Simulation summary

Q: What does PBEsol give for Ga4 Pb1 Sr2 Zn3 (space group P4̄m2, no. 115) ([110] axis strained uniaxially by +1.6%)?
A: The N(E) within ~0.2 eV of EF is 0.334 states/eV per atom, the energy relative to the unstrained structure is 1.327 meV per atom and the uniaxial tensile stress (negative in compression) is 1.256 GPa.

Q: What does MACE-MPA-0 (machine-learned potential) give for Fe1 Pd4 Ta1 (space group Cmmm, no. 65)?
A: The ΔHf is -0.31 eV atom⁻¹.

Q: What does PET-OMAD-S (machine-learned potential) give for Ag1 Al4 Pd3 Sr2 (space group P4̄m2, no. 115)?
A: The bulk elastic modulus is 78 GPa.

Task: estimate the HSE06 result for Cu4In3Bi (space group C2/c).
Answer: N(E) within ~0.4 eV of EF 0.297 states/eV per atom

Q: What does MS-B86bl give for P2 S2 Se1 (space group Immm, no. 71)?
A: The N(E) within ~0.2 eV of EF is 0.273 states/eV per atom.

Q: What does MACE-MPA-0 (machine-learned potential) give for Au7 V5 (space group C2/m, no. 12)?
A: The ΔHf is 0.05 eV atom⁻¹.

Q: What does HSE06 give for Au3 Ga2 Ni3 (space group Pmmm, no. 47)?
A: The calculated E_gap is 0.00 eV.

Q: What does PET-MAD-S 1.6 (machine-learned potential) give for H-type lanthanum disilicate ([010] axis strained uniaxially by -1.5%)?
A: The mean atomic volume is 13.0 Å³ per atom.
When unstrained La2Si2O7 (P-1) is measured, the volume is 13.17 Å³/atom (diffraction).

Q: What does rev-vdW-DF2 give for Sn3VS3Se5 (space group P3m1)?
A: The ΔHf is -0.26 eV atom⁻¹.

Q: What does PBEsol give for Ba1 Fe2 Ga5 (space group Immm, no. 71)?
A: The N(E) within ~0.2 eV of EF is 0.762 states/eV per atom, the spin polarization around the Fermi energy is -27.90 %, the arithmetic mean of the Voigt and Reuss shear moduli is 37.05 GPa, the E_VRH is 93.06 GPa, the largest atomic spin magnetic moment is 1.021 μB and the Hill-averaged Poisson ratio is 0.256.

Task: estimate the vdW-DF-cx result for Ca1 I4 Sn1 (space group C2/m, no. 12).
Answer: arithmetic mean of the Voigt and Reuss shear moduli 8.43 GPa, E_VRH 21.28 GPa and Hill-averaged Poisson ratio 0.262

Task: estimate the PBEsol result for VO2 (space group Cmcm) (+2.25% biaxial strain in the (001) plane).
Answer: mean atomic volume 11.8 Å³ per atom
Experiment gives unstrained VO2 (P21/c) a volume of 9.79 Å³/atom (diffraction).

Q: What does r2SCAN give for Ga1 Mg4 Zn1 (space group P4/mmm, no. 123)?
A: The a is 3.252 angstrom, the lattice parameter c is 11.04 angstrom, the volumetric mass density is 3.305 g cm⁻³, the average distance from each atom to its closest neighbor is 2.843 angstrom, the shortest Zn–neighbor distance in the first coordination shell is 2.826 angstrom and the maximum distance from Zn to its first-shell neighbors is 2.826 angstrom.

Task: estimate the r2SCAN result for Al1 As3 In3 N1 (space group P3m1, no. 156).
Answer: ΔHf -0.21 eV atom⁻¹

Task: estimate the PBEsol result for Nb2Ni (space group I4/mcm).
Answer: ΔHf -0.17 eV atom⁻¹

Q: What does GW (G0W0 from HSE06) give for Br6 Cs2 K1 Y1 (space group Fm3̄m, no. 225) ((001) biaxial strain, ε = +1.2%)?
A: The calculated smallest direct gap is 6.927 eV.

Q: What does MEAM (force field) give for Co1 Ni2 (space group C2/m, no. 12) ([010] axis strained uniaxially by -1%)?
A: The mean atomic volume is 11.0 Å³ per atom.

Task: estimate the LDA result for uranium digermanide (space group Cmmm, no. 65).
Answer: magnetic moment 0.46 μB per atom
Experimentally, UGe2 (Cmmm) has a saturation moment per atom of 0.47 μB (single crystal, 2 K, SQUID magnetometry).

Task: estimate the PBEsol+DMFT result for Ti3N2O (space group C2/m).
Answer: highest long-lived on-site d-electron moment in the paramagnetic (PM) phase 0.119 μB, largest instantaneous d-shell magnetic moment 1.465 μB and mass enhancement m*/m 1.233

Q: What does r2SCAN give for Y2CoPt (space group P4/mmm)?
A: The ΔHf is -0.74 eV atom⁻¹.

Task: estimate the PBEsol result for K2 Na2 Po1 Se1 (space group P4/nmm, no. 129).
Answer: electron band mass 0.18 m_0

Q: What does MACE-MPA-0+D3(BJ) (machine-learned potential) give for CH4N2S (space group Pmc21) (at 1 GPa)?
A: The mean atomic volume is 10.1 Å³ per atom.

Q: What does rMS-RPBEl give for Cr2 Ge1 Mo1 (space group Ama2, no. 40)?
A: The N(E) within ~0.2 eV of EF is 0.678 states/eV per atom.

Q: What does PBEsol give for Ca1 O8 S1 Te1 Zn1 (space group P3m1, no. 156)?
A: The ΔHf is -1.54 eV atom⁻¹.

Q: What does PBEsol give for I1 O4 Sb2 Yb1 (space group P4/mmm, no. 123) (remark: without LO-TO splitting)?
A: The highest phonon wavenumber at q = 0 (without LO–TO splitting) is 502 cm-1.

Task: estimate the HSE06 result for Co4 Ni5 Pt1 (space group Amm2, no. 38).
Answer: calculated E_gap 0.00 eV

Q: What does PBEsol give for Zr3Ni4Si3Ge (space group Imm2) (-2% biaxial strain in the (001) plane)?
A: The mean atomic volume is 13.8 Å³ per atom.

Q: What does r2SCAN+rVV10 give for HfMoS2Te2 (space group P3m1)?
A: The mean atomic volume is 23.7 Å³ per atom.

Task: estimate the r2SCAN result for Cu2WS5 (space group C2/m).
Answer: volumetric mass density 4.520 g cm⁻³, average distance from each atom to its closest neighbor 2.227 angstrom, a 11.52 angstrom, cell parameter along the b axis 7.289 angstrom, lattice parameter c 9.745 angstrom and β (conventional cell) 122.2 °

Task: estimate the PET-OMat-S (machine-learned potential) result for Hg4 Pb1 S5 (space group I4/mmm, no. 139).
Answer: bulk elastic modulus 59 GPa

Task: estimate the PBEsol result for La4 P1 Se3 (space group I4/mmm, no. 139) ((001) biaxial strain, ε = +1.5%).
Answer: calculated E_gap 0.00 eV

Task: estimate the LDA result for Nb1 S1 Se7 W3 (space group Cm, no. 8).
Answer: N(E) within ~0.4 eV of EF 0.280 states/eV per atom